When monoclinic Pd₃Co₂In₂ [C2/m] (-3% biaxial strain in the (100) plane) is calculated with PET-OMat-S (machine-learned potential), the cell volume per atom is 15.3 A^3/atom.

When FeSbTe [P21/c] (+0.75% uniaxial strain along [100]) is calculated with r2SCAN meta-GGA, the orientationally averaged effective hole mass (harmonic average) is 0.707 m_e, the strain-induced change in total energy is 0.732 meV atom⁻¹ and the uniaxial tensile stress (negative in compression) is 1.526 GPa.

When triclinic C₉H₅N [P1̄] (at 2 GPa) is calculated with r2SCAN+D3(BJ), the cell volume per atom is 9.5 A^3/atom. Experiment gives C9H5N (P-1) at ambient pressure a volume of 11.57 Å³/atom (173 K, diffraction).

We ran AM05 on orthorhombic Tl₂PdF₃Br [Amm2] (+6.75% shear strain between [001] and [100]) and found that its electron band mass is 0.94 m_e.

When CdPd5Zn2 [P4/mmm] is calculated with MACE-MPA-0 (machine-learned potential), the cell volume per atom is 15.6 A^3/atom.

When trigonal BaZrPd₂Sb₂ [P3̄m1] (-3% biaxial strain in the (0001) plane) is calculated with r2SCAN meta-GGA, the cell volume per atom is 24.2 A^3/atom.

When C12H10Cl2HgN2O4 [P-1] is calculated with r2SCAN meta-GGA, the electron band mass is 5.36 m_e.

When fcc argon [Fm3̄m] is calculated with r2SCAN+D3(BJ), the electron band mass is 0.57 m_e. Experimentally, it has an electron mass of 0.45 m_e (solid, from Wannier series of CH3I impurity, impurity exciton spectra).

We ran MACE-MPA-0 (machine-learned potential) on Ag2GaBiGeO6 [C2] (remark: without LO-TO splitting) and found that its highest optical phonon frequency at Γ is 607 cm-1.

We ran DFT (PBEsol) on rhombohedral BaPbSn₂O₆ [R32] and found that its formation energy is -1.91 eV per atom.

We ran MACE-MPA-0+D3(BJ) (machine-learned potential) on trigonal SrRuTeO₆ [P312] and found that its isotropic shear modulus μ (Hill approximation) is 38.57 GPa, its VRH Young's modulus is 100.8 GPa, its single-crystal elastic constant C11 is 180.9 GPa, its single-crystal elastic constant C12 is 92.98 GPa, its single-crystal elastic constant C13 is 50.05 GPa and its single-crystal elastic constant C33 is 95.77 GPa.

We ran HSE06 hybrid DFT on orthorhombic Co₂Pd₂Cu₃ [Imm2] and found that its magnetic moment is 0.71 μB/atom.